monoclinic Na3Fe2(PO4)3 (C2/c): theory against experiment

Volume
- measured: 11.75 Å³/atom (diffraction)
- calculated, r²SCAN: 11.89 Å³/atom
- calculated, r2SCAN+U: 11.91 Å³/atom